With hybrid DFT (HSE06), we obtain for the (100) surface of Ga5P2As2Sb (space group C2) (8.9 Å film) an ionization potential (IP) of 5.0 eV. Calculations on a tetragonal Li₂PbGeSe₄(100) slab (space group I4̄2m) (10.3-Å-thick slab) with revTPSS yield an ionization potential (IP) of 5.9 eV. With hybrid DFT (HSE06), we obtain for an orthorhombic CsHg₂GaTe₄(001) slab (space group I222) (18.9-Å-thick slab) an ionization potential (IP) of 5.8 eV. With LAK, we obtain for a beta-KBH₄(100) slab (4.6-Å-thick slab) an ionization potential (IP) of 7.1 eV. With DFT (r2SCAN), we obtain for a rhombohedral CsAuF₆(112̄0) slab (space group R3̄m) (8.1-Å-thick slab) an ionization potential (IP) of 9.2 eV. Calculations on a 2D form of monoclinic HfPt₂S₃Se₃ (space group Cm) (3L) with SCAN+rVV10 (remark: doubtful) yield an ionization potential (IP) of 5.8 eV. With mBEEF, we obtain for a tetragonal NaBGeO₄(100) slab (space group I4̄) (7.2-Å-thick slab) an ionization potential (IP) of 5.4 eV. With DFT (r2SCAN), we obtain for the (100) surface of KAg2SbSe4 (space group I-42m) (14.0 Å film) an ionization potential (IP) of 5.0 eV. Calculations on a cotunnite HfO₂(010) slab (6.6-Å-thick slab) with hybrid DFT (HSE06) yield an ionization potential (IP) of 9.0 eV. With WC, we obtain for a trigonal GaAlNP(112̄0) slab (space group P3m1) (5.2-Å-thick slab) an ionization potential (IP) of 5.3 eV. With LAK, we obtain for a tetragonal SnGe₄Si(100) slab (space group I4̄m2) (6.1-Å-thick slab passivated with hydrogen) an ionization potential (IP) of 4.6 eV. Calculations on the (010) surface of GaAl2P2Sb (space group Cm) (4.0 Å film) with DFT (r2SCAN) yield an ionization potential (IP) of 5.8 eV. With DFT-PBEsol, we obtain for a tetragonal CsAlTe₂(100) slab (space group I4/mcm) (9.0-Å-thick slab) an ionization potential (IP) of 5.3 eV. With hybrid DFT (HSE06), we obtain for a hexagonal BaCdOS(112̄0) slab (space group P6₃mc) (10.4-Å-thick slab) an ionization potential (IP) of 5.2 eV. Calculations on a neutral Cl vacancy defect in a sheet of CaOCl (periodic cell with 24 atoms) with DFT-PBEsol (remark: doubtful) yield an ionization potential (IP) of 6.5 eV. With DFT-PBEsol, we obtain for a monoclinic Tl₂Cu₂HfS₄(010) slab (space group C2/m) (7.4-Å-thick slab) an ionization potential (IP) of 5.1 eV. Calculations on a tetragonal Tl₂HgSiSe₄(100) slab (space group I4̄2m) (11.9-Å-thick slab) with DFT (r2SCAN) yield an ionization potential (IP) of 5.6 eV. With DFT (r2SCAN), we obtain for a cubic KBaSb(110) slab (space group F4̄3m) (11.5-Å-thick slab) an ionization potential (IP) of 3.1 eV. Calculations on a trigonal Cs₂SnCl₆(101̄0) slab (space group P3̄m1) (12.5-Å-thick slab) with DFT (r2SCAN) yield an ionization potential (IP) of 6.6 eV. Calculations on the (100) surface of Y2MnAsO8 (space group I-4m2) (10.6 Å film) with DFT-PBEsol yield an ionization potential (IP) of 5.7 eV. With r²SCAN+rVV10, we obtain for a sheet of CaGe2As2 (space group R-3m) (2 layers) an ionization potential (IP) of 4.0 eV. With hybrid DFT (HSE06), we obtain for a cubic Ba₂OsH₆(111) slab (space group Fm3̄m) (9.2-Å-thick slab) an ionization potential (IP) of 3.2 eV. Calculations on a monoclinic ScNbO₄(110) slab (space group C2/m) (11.1-Å-thick slab) with hybrid DFT (HSE06) yield an ionization potential (IP) of 8.0 eV. With HSE06@PBE, we obtain for a 2D form of monoclinic AlTe (space group C2/m) (1-layer slab) an ionization potential (IP) of 5.3 eV. With SCAN+rVV10, we obtain for a trigonal InB₂P₂As(112̄0) slab (space group P3m1) (5.2-Å-thick slab) an ionization potential (IP) of 4.6 eV. Calculations on an orthorhombic InAl₄P₂As₃(100) slab (space group Imm2) (4.0-Å-thick slab) with hybrid DFT (HSE06) yield an ionization potential (IP) of 5.6 eV. Calculations on a monoclinic FeNiSe₄(010) slab (space group P2₁/c) (11.6-Å-thick slab) with hybrid DFT (HSE06) (remark: doubtful: the run may have ended in a false, metastable or unconverged electronic or spin state) yield an ionization potential (IP) of 5.0 eV. Calculations on the (11-20) surface of Ca2Cu2PAs (space group P-6m2) (4.1 Å film) with DFT (r2SCAN) yield an ionization potential (IP) of 3.9 eV. Calculations on a 2D form of hexagonal ZrSe₂ (space group P6₃mc) (4L) with r²SCAN+rVV10 (remark: doubtful) yield an ionization potential (IP) of 6.0 eV. Experimentally, ZrSe2 (P-3m1) has an ionisation energy of 6.12 eV (single crystal, (001) face, photoemission). Calculations on a sheet of HfSnS4 (space group P21/m) (1 layer) with TASK yield an ionization potential (IP) of 7.1 eV. With DFT (r2SCAN), we obtain for a monoclinic MgY₂F₈(010) slab (space group C2/m) (10.5-Å-thick slab) an ionization potential (IP) of 8.7 eV. With DFT (LDA), we obtain for a tetragonal Mg₂Zn₃S₅(100) slab (space group I4̄m2) (5.8-Å-thick slab) an ionization potential (IP) of 5.9 eV.